VMgO$_3$ [Cmcm, orthorhombic] by r²SCAN+U -> E$_f$ -2.75 eV per atom
spinel Rh$_2$MgO$_4$ by r²SCANh -> calculated VBM–CBM gap 2.64 eV
D0a Ni$_3$Nb by r²SCAN, for the best-conducting or the mean polarisation (remark: above a zero of ε1 at 0.54 eV that is too damped to count) -> energy of the lowest-lying plasmon mode for the most conducting or the mean polarization 10.00 eV
Pb$_2$K$_2$Ge$_2$O$_7$ [P$\bar{3}$, trigonal] by r²SCAN, harmonic -> lowest optical phonon frequency ω$_{opt}$(Γ) in r2SCAN (< 0 if imaginary) 45 cm⁻¹, ω$_{max}$(Γ) (r2SCAN, no LO-TO splitting) 885 cm⁻¹, softest cell-doubling zone-boundary phonon in r2SCAN (imaginary frequencies given as negative) 10 cm⁻¹, r2SCAN most negative phonon frequency (0 if no imaginary modes) 0 cm⁻¹, highest phonon frequency calculated with r2SCAN 902 cm⁻¹, avg. phonon freq. (DFT, r2SCAN) 300 cm⁻¹
CuZr$_4$P [P4/mcc, tetragonal] by PBEsol -> calculated VBM–CBM gap 0.00 eV
V$_4$Si$_2$C [Pbam, orthorhombic] by r2SCAN -> modulus of rigidity (G) 125 GPa, modulus of elasticity in tension 312 GPa
spiroffite (Mn$_2$Te$_3$O$_8$) by Boltzmann equation in r²SCAN+U -> relative contribution of phonon coherences to the lattice thermal conductivity at 300 K (BTE, r2SCAN+U) 21.13 %, mean fractional linewidth ⟨Γ/ω⟩ at T = 300 K from the r2SCAN+U phonon Boltzmann equation 3.52 %
Cu$_2$GeTe$_3$ [Imm2, orthorhombic] by r2SCAN -> degree of current spin polarization (negative when minority-spin dominated) 0.00 %, lowest plasma frequency ω$_p$ along any direction 1.14 eV, ω$_p$ (maximum over directions) 1.80 eV, resistivity–mean free path product 94.3 10⁻¹⁶ Ω m², minimum ρλ over the transport axes 67.9 10⁻¹⁶ Ω m², ρλ figure of merit along the least favorable axis 159.7 10⁻¹⁶ Ω m²
Sb$_2$Te$_3$ [R$\bar{3}$m, rhombohedral] by LDA -> modulus of rigidity (G) 28 GPa, modulus of elasticity in tension 69 GPa [observed: shear modulus = 18 GPa (polycrystal, 300 K, resonant ultrasound), Young's modulus = 45 GPa (polycrystal, 300 K, resonant ultrasound)]
VCrO$_3$ [R3c, rhombohedral] by r²SCAN+U (remark: without scattering by spins) -> a-axis lattice thermal conductivity κ$_{lat}$ at 300 K (r2SCAN+U, phonon BTE) 28.06 W/(m·K), r2SCAN+U phonon thermal conductivity in the b direction at 300 K from the Boltzmann transport equation 28.06 W/(m·K), c-axis lattice thermal conductivity at 300 K from the Boltzmann transport equation with r2SCAN+U 30.86 W/(m·K), largest principal value of the r2SCAN+U BTE lattice thermal conductivity tensor at 300 K 30.86 W/(m·K), average lattice thermal conductivity of the isotopically pure crystal at 300 K (BTE, r2SCAN+U) 29.13 W/(m·K)
W$_2$ZrO$_8$ [C2/c, monoclinic] by r2SCAN -> modulus of rigidity (G) 44 GPa, modulus of elasticity in tension 115 GPa
Y2MoRu3 [P63/mmc] by r²SCAN+rVV10 -> B$_0$ 173 GPa
tetragonal Dy₅Se₄Sn [I4/m] by r²SCAN+rVV10 -> E$_f$ -1.85 eV per atom
SrFePO$_4$F$_2$ [P2$_1$/c, monoclinic] by r²SCAN+U, from the elastic constants -> longitudinal sound velocity v$_l$ (polycrystalline average) 6.01 km s⁻¹, S-wave velocity V$_S$ of the polycrystalline aggregate 3.21 km s⁻¹, θ$_D$ from the elastic constants C$_{ij}$ 460 K
LaCu3S3 [P-31m] by HSE06 -> total (electronic + ionic) dielectric constant 14.0
CaPd5 [P6/mmm] by r2SCAN -> E$_f$ -0.37 eV per atom
Sn$_2$ZnCdSb$_4$ [I$\bar{4}$, tetragonal] by Boltzmann equation in r²SCAN+rVV10 -> mode-averaged phonon linewidth normalized by frequency at 300 K in r2SCAN with van der Waals corrections 1.2 %
Co$_3$Th$_4$Sb$_8$ [P$\bar{4}$m2, tetragonal] by r²SCAN+rVV10, with independent particles -> film k at 193 nm 2.20, optical constant n of the film at a wavelength of 193 nm 1.55
NaScS2 [R-3m] by r2SCAN -> net spin moment 0.00 μB per atom
W$_2$Rb$_2$O$_7$ [P2$_1$/c, monoclinic] by r2SCAN -> net spin moment 0.00 μB per atom
stannite ZnCu$_2$SiTe$_4$ [I$\bar{4}$2m, tetragonal] by AMSET (on HSE06's bands) -> electron mobility (μ$_e$) in the PD 528.9 cm²/Vs, photodiode hole mobility μ$_h$ 276.2 cm²/Vs
ZnNa$_2$Si$_2$O$_6$ [C2/c, monoclinic] by r2SCAN -> modulus of rigidity (G) 34 GPa, modulus of elasticity in tension 88 GPa
CrUO4 [Pbcn] by r²SCAN+U -> thermal-conductivity-weighted median phonon mean free path Λ$_{50}$ at 300 K (Boltzmann transport, r2SCAN with Hubbard U) 65.7 nm, four-phonon scattering fraction for heat-carrying modes at 300 K from the Boltzmann transport equation with r2SCAN+U 2.5 %
Ba4BiInO8 [C2/m] by HSE06 -> calculated VBM–CBM gap 2.88 eV